{"formula": "double perovskite Ba2YSbO6", "sg": "Fm-3m", "xc": "DD-r²SCANH with spin-orbit coupling", "bandgap difference (lowest direct − fundamental, DD-r2SCANH) [eV]": 0.00}
{"formula": "Y2GaS2", "sg": "P4/nmm", "xc": "r²SCAN+rVV10, from the optical spectrum", "plasma frequency of the Drude term [eV]": 4.90}
{"formula": "RhTaO4", "sg": "P-421m", "xc": "r²SCAN+rVV10", "min. optical phonon freq. [1/cm]": 120, "top of the phonon spectrum at Γ with the LO–TO correction applied [1/cm]": 852}
{"formula": "NaLiTiS3", "sg": "Cm", "xc": "at 0 K, r²SCAN+rVV10", "maximum rij^S [pm/V]": 15.53, "clamped (n³r)_max [pm/V]": 293.5, "largest clamped electro-optic figure of merit n³r/ε with ε along the field [pm/V]": 10.99}
{"formula": "Ca2IClF2", "sg": "P4mm", "xc": "vdW-DF3-opt2", "density [g/cc]": 3.84, "energy above the convex hull of competing phases [meV per atom]": 20}
{"formula": "NbNi2Rh", "sg": "Pmmn", "xc": "r²SCAN, from the Fermi surface", "average plasma frequency [eV]": 2.68}
{"formula": "Sr3SnSeS3", "sg": "Cm", "case": "carriers: both", "xc": "HSE06 with spin-orbit coupling where it matters", "CBM effective mass [m_e]": 0.23}
{"formula": "BiThO3(IO3)", "sg": "P21/c", "xc": "HSE06", "calculated bandgap [eV]": 3.6}
{"formula": "Be2TiN2", "sg": "P-3m1", "xc": "r²SCAN", "density [g/cc]": 4.11, "energy above the convex hull of competing phases [meV per atom]": 172, "atomization energy per atom [eV atom⁻¹]": 5.60, "N(EF) [per eV per atom]": 0.21}
{"formula": "CsVTeO6", "sg": "Ima2", "xc": "r²SCAN, of the electrons alone, at long wavelengths", "index of refraction": 2.144, "optical anisotropy Δn": 0.102}
{"formula": "Y3Tc", "sg": "Pnma", "xc": "r²SCAN", "density [g/cc]": 5.60, "energy above the convex hull of competing phases [meV per atom]": 7, "atomization energy per atom [eV atom⁻¹]": 4.71, "N(EF) [per eV per atom]": 0.81}
{"formula": "Li2Ti4N5", "sg": "P-3m1", "xc": "anisotropic Eliashberg theory in PBEsol", "anisotropic Eliashberg Tc [K]": 12.2}
{"formula": "ThCoP", "sg": "Pnma", "xc": "r²SCAN", "atomic volume [A^3/atom]": 18}
{"formula": "Sr2Mg7As6", "sg": "R-3", "xc": "r²SCAN", "calculated direct gap Eg^dir [eV]": 1.85}
{"formula": "CsScBrCl2", "sg": "Cmcm", "xc": "r²SCAN+rVV10", "photon-energy span of the optically clear window above the lowest-lying plasmon mode [eV]": 3.84, "width of the hyperbolic energy window [eV]": 1.39, "chroma √(a*² + b*²)": 7, "CIELAB lightness": 30, "colour coordinate a*": 7, "CIE b*": -1}
{"formula": "Mg9Se8I2", "sg": "P-3m1", "xc": "r²SCAN", "magnetization M [μB per atom]": 0.0}
{"formula": "AcAlI", "sg": "P-3m1", "xc": "r²SCAN+rVV10", "atomic volume [A^3/atom]": 36}
{"formula": "NH3F", "sg": "R-3m", "xc": "r²SCAN+D3", "density [g/cc]": 1.52, "energy above the convex hull of competing phases [meV per atom]": 128}
{"formula": "BaIn6", "sg": "Cmmm", "xc": "r²SCAN", "width of the hyperbolic energy window [eV]": 0.00, "chroma √(a*² + b*²)": 3, "CIELAB lightness": 89, "colour coordinate a*": 0.00, "CIE b*": 3, "minimum plasma frequency over polarization directions [eV]": 4.34}
{"formula": "WTcRuGa", "sg": "F-43m", "xc": "r²SCAN", "ΔHf [eV atom⁻¹]": -0.3}
{"formula": "ThOsBe", "sg": "Imma", "xc": "r²SCAN+rVV10", "ΔHf [eV atom⁻¹]": -0.1}
{"formula": "Sc5Ga3O12", "sg": "Ia-3d", "xc": "r²SCAN", "optical permittivity ε_opt": 4.29, "minimum optical phonon frequency at q = 0 [1/cm]": 48, "top of the phonon spectrum at Γ with the LO–TO correction applied [1/cm]": 773, "mean polar phonon frequency [1/cm]": 66}
{"formula": "PrPd2Hg4Tl3", "sg": "Amm2", "xc": "r²SCAN+rVV10", "density [g/cc]": 12.88, "energy above the convex hull of competing phases [meV per atom]": 48, "N(EF) [per eV per atom]": 0.40}
{"formula": "Na3CaNiGe", "sg": "P4/nmm", "xc": "r²SCAN", "density [g/cc]": 2.35, "energy above the convex hull of competing phases [meV per atom]": 27, "atomization energy per atom [eV atom⁻¹]": 2.57, "N(EF) [per eV per atom]": 0.53}
{"formula": "B6As", "sg": "R-3m", "xc": "r²SCAN", "calculated direct gap Eg^dir [eV]": 2.97, "observed": "B6As (R-3m): smallest direct gap = 3.46 eV (film, room-temperature spectroscopic ellipsometry)"}
{"formula": "L21 AgAuZn2", "xc": "r²SCAN", "solar absorptance of a flat surface [%]": 17, "plasmonic quality factor −ε1/ε2 at 633 nm": 6.98, "reflectance (633 nm) [%]": 93, "visible light transmittance of a film 10 nm thick [%]": 51}
{"formula": "Lu2PdZn", "sg": "Fm-3m", "xc": "r²SCAN", "calculated bandgap [eV]": 0.0}
{"formula": "Rb2S5", "sg": "C2", "xc": "r²SCAN+rVV10", "magnetization M [μB per atom]": 0.0}
{"formula": "GeSbTe2I", "sg": "P-3m1", "xc": "r²SCAN+D4", "magnetization M [μB per atom]": 0.0}
{"formula": "RbC8", "sg": "P6/mmm", "xc": "r²SCAN", "ΔHf [eV atom⁻¹]": -0.1, "observed": "RbC8 (Fddd): formation enthalpy = -47.8 kJ/mol"}
{"formula": "LiRhSeS", "sg": "P-3m1", "case": "temperature: 300, bands: hse06, carriers: holes, doping: 19", "xc": "perturbation theory (r²SCAN)", "ε_inf specified in the AMSET settings": 13.3}
{"formula": "AgPbBiF8", "sg": "I-4", "xc": "r²SCAN", "density [g/cc]": 6.53, "energy above the convex hull of competing phases [meV per atom]": 70, "atomization energy per atom [eV atom⁻¹]": 3.45}